Simulation summary

Fe1 In2 Se4 in I-42m, tetragonal, (101) facet, 15.4 Å thick film | DFT (LDA) | work function 4.96 eV
NdTiGe in P4/nmm, (001) surface, 7.8 Å film | PET-OMat-S (machine-learned potential) | surface energy 0.30 J/m²
tetragonal Fe2B | DFT-PBEsol | net spin moment of the cell 25.99 μB | largest spin moment on one atom 1.692 μB; vs experiment: ordered moment = 1.9 μB (tetragonal CuAl2-type, for Fe)
Cu3 Pd7 in C2/m, monoclinic, neutral hydrogen interstitial defect (H_i), 30-site supercell, μ_Pd at the Pd-rich limit | r2SCAN+D3(BJ) | formation energy -0.04 eV
Al1 Pd6 Ta1 in P4/mmm, tetragonal, neutral tantalum vacancy (V_Ta), 32-atom supercell, elemental reference states | MACE-MPA-0 (machine-learned potential) | formation energy 2.44 eV
Ba3Fe2O5Te in P4/mmm, neutral O vacancy (site 1 of 2), 33-atom cell | r2SCAN+rVV10 (remark: not the ground state) | density of states within about 0.4 eV of the Fermi level 0.272 states/eV per atom | spin polarisation near the Fermi level -38.53 % | net spin moment of the cell 25.26 μB | largest spin moment on one atom 3.693 μB
Ag2 Sn1 Zn2 in P4/mbm, tetragonal, substitutional gold on the zinc site (Au_Zn), sublattice concentration 1/12 | DFT-r2SCAN | lattice constant a 7.769 Å | lattice constant c 3.024 Å | mean distance from the doped site to its 11 nearest neighbours 2.872 Å | change in volume per atom 0.489 %
Ti6CN3 in P21/m | DFT-PBEsol (remark: without LO-TO splitting) | highest zone-center phonon 637 cm⁻¹
Pb3 S2 Te1 in C2/c, monoclinic, substitutional silver on the lead site (Ag_Pb) (site 1 of 2), sublattice concentration 1/18 | BEEF-vdW (remark: doubtful) | substitution energy 1.16 eV
B1 Mn1 Si1 in P2_1/m, monoclinic | DFT (LDA) | density of states within about 0.2 eV of the Fermi level 0.174 states/eV per atom
HfTiInAl in P4mm, neutral In vacancy, 32-atom cell | DFT-r2SCAN | mean outward shift of the defect site's first shell of neighbours -0.032 Å | largest shift of a host atom 0.081 Å
Al2 C2 V3 W1 in P3m1, trigonal, substitutional molybdenum on the vanadium site (Mo_V) (site 3 of 3), sublattice concentration 1/12 | TM | density of states within about 0.4 eV of the Fermi level 0.564 states/eV per atom
In4P3As in I212121 | HSEsol | theoretical widest gap near the Fermi level 0.977 eV | theoretical gap between filled and empty levels 0.977 eV
KMnCl3 in P21/m, (010) surface, 7.8 Å film | DFT-PBEsol (remark: not the ground state) | ionization energy 5.51 eV
AgCNS in Pnnm, Ge substituting for N, 1 in 8 | DFT-HSE06 | theoretical widest gap near the Fermi level 1.229 eV | theoretical gap between filled and empty levels 1.187 eV | net spin moment of the cell 1 μB | largest spin moment on one atom 0.181 μB; vs experiment: AgCNS (C2/c): band gap = 3.4 eV (powder, nanostructure, diffuse reflectance)
double perovskite MgLa2GeO6, substitutional sodium on the lanthanum site (Na_La), sublattice concentration 1/8 | DFT-r2SCAN | net spin moment of the cell 1.999 μB | largest spin moment on one atom 0.127 μB
Ru2 Si2 Yb1 in I4/mmm, tetragonal, neutral silicon vacancy (V_Si), 25-atom host supercell | DFT-r2SCAN | mean outward shift of the defect site's first shell of neighbours -0.086 Å | largest shift of a host atom 0.106 Å
Al2 Cs2 O7 Sb2 in P-3m1, trigonal, substitutional rubidium on the cesium site (Rb_Cs), sublattice concentration 1/6 | DFT-PBEsol | substitution energy 0.05 eV
Al1 In1 S3 in C2/m, monoclinic, neutral aluminum self-interstitial (Al_i), 30-atom supercell, elemental reference states | r2SCAN+D3(BJ) | formation energy -1.15 eV
Cu1 Ni1 Y1 in Pmma, orthorhombic | MACE-MPA-0 (machine-learned potential) | volume 18.1 Å³ per atom
4H-AgI in P6_3mc, hexagonal, freestanding sheet, thickness 1 layer | r2SCAN+D3(BJ) | theoretical smallest direct gap 2.489 eV; vs experiment: bulk AgI (wurtzite, P63mc): band gap = 2.8 eV (300 K)
NiZn2O4 in Imma | DFT-HSE06 | density of states within about 0.4 eV of the Fermi level 0.006 states/eV per atom
Au1 In4 Sb1 in R-3m, rhombohedral | r2SCAN+SOC (remark: doubtful: it includes the strain energy of another functional's geometry) | formation energy -0.14 eV per atom
Ga1 Y3 Zn2 in P4/mmm, tetragonal | DFT-r2SCAN | lattice constant a 3.561 Å | lattice constant c 10.73 Å